[SevenNet-0 (machine-learned potential)] RuNiSn8 (I-4c2): lowest optical-branch frequency at the BZ center (negative for an imaginary mode) = 21.03 cm^-1
[SCAN] TiMoN2 (P-6m2), on the lattice of ZrMoN2: density of states within about 0.2 eV of the Fermi energy = 0.188 states/eV per atom, avg. Fermi velocity v_F = 2.136 10⁵ m/s
[MACE-MPA-0 (machine-learned potential)] TiSi (Cmmm), -3.6% uniaxial strain along [001], other dimensions held (remark: without LO-TO splitting): highest optical phonon frequency at Γ = 425 cm^-1
[PBE] VFeNiSi (I-4m2), at 4 GPa: density of states within about 0.4 eV of the Fermi energy = 0.996 states/eV per atom, largest local spin magnetic moment μ_spin = 1.100 Bohr magnetons
[LDA] PbCdTe2 (R-3m): lowest optical-branch frequency at the BZ center (negative for an imaginary mode) = 65.56 cm^-1
[PBE+D3(BJ)] Ga4GeSe8 (C2/m): heat of formation = -0.3 eV/atom
[PBEsol] Mg3P2 (P-3m1): electron band mass = 0.33 m0
[PBEsol] RhNi2Ag (P3m1): net magnetization = 0.5 μB per atom
[SevenNet-0+D3(BJ) (machine-learned potential)] zinc-blende InP (F-43m), -1.5% uniaxial strain along [110]: elastic strain energy = 1.362 meV/atom, tension-positive uniaxial stress = -1.137 GPa
[GFN1-xTB (tight binding)] WMoSSe3 (Cm), +5.4% shear strain between [010] and [100]: elastic strain energy = 3.163 meV/atom, shear stress τ = 1.027 GPa
[PET-OMat-S (machine-learned potential)] HgPbBi2 (P4/mmm) (remark: without LO-TO splitting): highest optical phonon frequency at Γ = 62 cm^-1
[r2SCAN] NaBiTi2O6 (C2/m): heat of formation = -2.6 eV/atom
[r2SCAN] I2O5 (P21/c), -1.5% biaxial strain in the (010) plane: electron band mass = 0.81 m0
[revPBE+D3(BJ)] Ba2Ag2CTe (P-6m2): heat of formation = 0.1 eV/atom
[r2SCAN] CuNiO2 (P4/mmm) (remark: doubtful: it includes the strain energy of another functional's geometry): heat of formation = -0.7 eV/atom
[PBE] 2H-SiC (P63mc), -0.5% biaxial strain in the (0001) plane: mean atomic volume = 10 Å^3/atom; vs experiment: unstrained SiC (P63mc): volume 10.34 Å³/atom (diffraction)